Computed values

[DFT-PBE] ReMo2 in Fmmm: E_f = 0.1 eV atom⁻¹
[DFT-PBE] NbP in I41md: E_f = -1.0 eV atom⁻¹
[DFT (LDA)] NbTaN2 in Pmm2: E_f = -1.6 eV atom⁻¹
[DFT-PBEsol] Ti2SiGe in P-6m2: E_f = -0.4 eV atom⁻¹
[RPBE] NiTiY2O6 in P21/c (remark: doubtful: it includes the strain energy of another functional's geometry): E_f = -2.7 eV atom⁻¹
[DFT (LDA)] Ti4N4Cl3Br in Fmm2 (remark: doubtful: it includes the strain energy of another functional's geometry): E_f = -1.8 eV atom⁻¹
[DFT-r2SCAN] Sb2S3 in C2/m, sheet, 1 layer (remark: doubtful: it includes the strain energy of another functional's geometry): E_f = -0.3 eV atom⁻¹
[DFT-PBE] Ga3Na in Fm-3m: E_f = 0.0 eV atom⁻¹
[r2SCAN+D3(BJ)-ATM] Nb2Se3 in P21/m: E_f = -1.0 eV atom⁻¹
[PET-MAD-S 1.6 (machine-learned potential)] Sb4As3Br3 in C2/m, sheet, 1 layer (remark: doubtful: it includes the strain energy of another functional's geometry): E_f = -0.2 eV atom⁻¹
[DFT (LDA)] Hf3Se5Te in R3, sheet, 1 layer (remark: doubtful: it includes the strain energy of another functional's geometry): E_f = -1.2 eV atom⁻¹
[PBE+D3(BJ)] BiTeCl in P63mc: E_f = -0.6 eV atom⁻¹; vs measured: formation enthalpy = -165 kJ/mol (give or take 0.023, at 298 K, from vapour pressures)